Computed values

Sc₅Ga₃ (P6₃/mcm)
functional: HSEsol
a: 8.019 Å
c: 5.914 Å
experimental value: a = 8.067, c = 6.036 Å (Si3Mn5 type)

FeB-type HfSi (Pnma)
functional: OFR2
a: 6.840 Å
lattice parameter b: 3.767 Å
c: 5.206 Å
experimental value: a = 6.889, b = 3.772, c = 5.223 Å (diffraction, on the paper's own axes)

Cs₂SnP₂Se₆ (P2₁/c)
functional: optB88-vdW
a: 10.191 Å
lattice parameter b: 13.084 Å
c: 10.974 Å
lattice angle β: 93.94 °

Sm₂O₃ (C2/m)
functional: r²SCANh
a: 14.211 Å
lattice parameter b: 3.608 Å
c: 8.844 Å
lattice angle β: 99.91 °
experimental value: a = 14.16, b = 3.621, c = 8.84 Å (powder X-ray diffraction, on the paper's own axes)

Na₂MnGe₂Se₆ (I4/mcm)
functional: r²SCAN+rVV10
a: 7.745 Å
c: 18.980 Å
experimental value: a = 7.772, c = 19.077 Å (153 K, diffraction)

B19 TiPd
functional: r²SCANh
a: 4.505 Å
lattice parameter b: 2.829 Å
c: 4.857 Å
experimental value: a = 4.55 Å (powder, X-ray diffraction, on the paper's own axes)

CsTmCdTe₃ (Cmcm)
functional: optB88-vdW
a: 4.479 Å
lattice parameter b: 16.765 Å
c: 11.753 Å
experimental value: a = 4.457, b = 16.824, c = 11.696 Å (293 K, diffraction, on the paper's own axes)

BaPd(IO₃)₄ (P1)
functional: RPBE
remark: it relaxed far from the starting structure
a: 6.417 Å
lattice parameter b: 7.942 Å
c: 8.563 Å
interaxial angle alpha: 106.51 °
lattice angle β: 95.35 °
unit-cell parameter γ: 113.08 °

PtAs2 (Pa-3)
functional: PBE0
a: 5.978 Å
experimental value: a = 5.966 Å (pyrite)

orthorhombic LaGaO₃ (Pnma)
functional: B3LYP
a: 5.583 Å
lattice parameter b: 7.871 Å
c: 5.557 Å
experimental value: a = 5.492 Å (295 K, diffraction, on the paper's own axes)

CsMnBr₃ (P6₃/mmc)
functional: PBE0
a: 7.786 Å
c: 6.567 Å
experimental value: a = 7.618 Å (CsNiCl3 type)

NdTe₂ (P4/nmm)
functional: DFT-PBE
a: 4.519 Å
c: 9.153 Å
experimental value: a = 4.377, c = 9.06 Å (Cu2Sb type)

Ca2Fe2O5 (Pnma)
functional: HSE06+D3
a: 5.393 Å
lattice parameter b: 14.564 Å
c: 5.550 Å
experimental value: a = 5.426, c = 5.597 Å (powder, 295 K, X-ray Rietveld refinement, on the paper's own axes)

defect chalcopyrite CdGa2S4 (I-4)
functional: BEEF-vdW
a: 5.674 Å
c: 10.400 Å
experimental value: a = 5.576, c = 10.074 Å (diffraction)

cotunnite-type CaH2 (Pnma)
functional: DFT-PBEsol
a: 5.799 Å
lattice parameter b: 3.525 Å
c: 6.673 Å
experimental value: a = 5.945, b = 3.592, c = 6.805 Å (powder X-ray diffraction, on the paper's own axes)

BaCrO4 (Pnma)
functional: DFT-PBE
a: 9.130 Å
lattice parameter b: 5.679 Å
c: 7.419 Å
experimental value: a = 9.117, b = 5.526, c = 7.335 Å (powder X-ray diffraction at ambient conditions, on the paper's own axes)

Pd3Pb (Pm-3m)
functional: optB86b-vdW
a: 4.074 Å
experimental value: a = 4.024 Å (cubic (fcc))

hexagonal HoMnO₃ (P6₃cm)
functional: r²SCAN+D3
a: 6.062 Å
c: 11.393 Å
experimental value: a = 6.141, c = 11.412 Å (diffraction)

ordered scheelite-type Bi₃FeMo₂O₁₂
functional: r²SCANh
a: 16.908 Å
lattice parameter b: 11.644 Å
c: 5.268 Å
lattice angle β: 107.38 °

Ta₄AlC₃ (P6₃/mmc)
functional: DFT-r2SCAN
a: 3.125 Å
c: 24.168 Å
experimental value: a = 3.108, c = 24.057 Å (polycrystal, XRD)

diamond (C)
functional: r²SCAN+rVV10
a: 3.558 Å
experimental value: a = 3.566 Å (cubic diamond, X-ray diffraction)

Ru2VGe (Fm-3m)
functional: r²SCAN0
a: 5.946 Å

AlB2-type LuB2 (P6/mmm)
functional: vdW-DF3-opt2
a: 3.220 Å
c: 3.683 Å
experimental value: a = 3.239, c = 3.694 Å (hexagonal AlB2 type, powder XRD)

jeppeite (K₂Ti₆O₁₃)
functional: r²SCAN+D3
a: 15.526 Å
lattice parameter b: 3.779 Å
c: 9.112 Å
lattice angle β: 99.64 °

FePS₃ (C2/m)
functional: rVV10
a: 6.037 Å
lattice parameter b: 10.161 Å
c: 6.688 Å
lattice angle β: 106.71 °
experimental value: a = 5.94, b = 10.26 Å (on the paper's own axes)

EuMg₂Sb₂ (P3̄m1)
functional: PBE+D3
a: 4.656 Å
c: 7.505 Å
experimental value: a = 4.653, c = 7.667 Å (trigonal CaAl2Si2-type, single crystal, 6.6 K, single-crystal neutron diffraction)

farringtonite (Mg₃(PO₄)₂)
functional: AM05
a: 5.098 Å
lattice parameter b: 8.297 Å
c: 8.909 Å
lattice angle β: 120.62 °
experimental value: a = 5.079 Å (298 K, powder XRD, on the paper's own axes)

Pr₃Ga₃Ge₂O₁₀S₃ (P6̄2c)
functional: DFT-PBE
a: 10.216 Å
c: 7.466 Å

spinel Tm₂CdS₄
functional: PBE0
a: 11.123 Å
experimental value: a = 11.1 Å (spinel)

URu₂Si₂ (I4/mmm)
functional: rVV10
a: 4.188 Å
c: 9.626 Å
experimental value: a = 4.13, c = 9.57 Å

zinc-blende AlAs
functional: PBE0
a: 5.681 Å
experimental value: a = 5.62 Å (zincblende, 298 K)

Tl₂TeBr₆ (P4/mnc)
functional: rev-vdW-DF2
a: 7.307 Å
c: 11.090 Å
experimental value: a = 7.468, c = 10.682 Å (diffraction)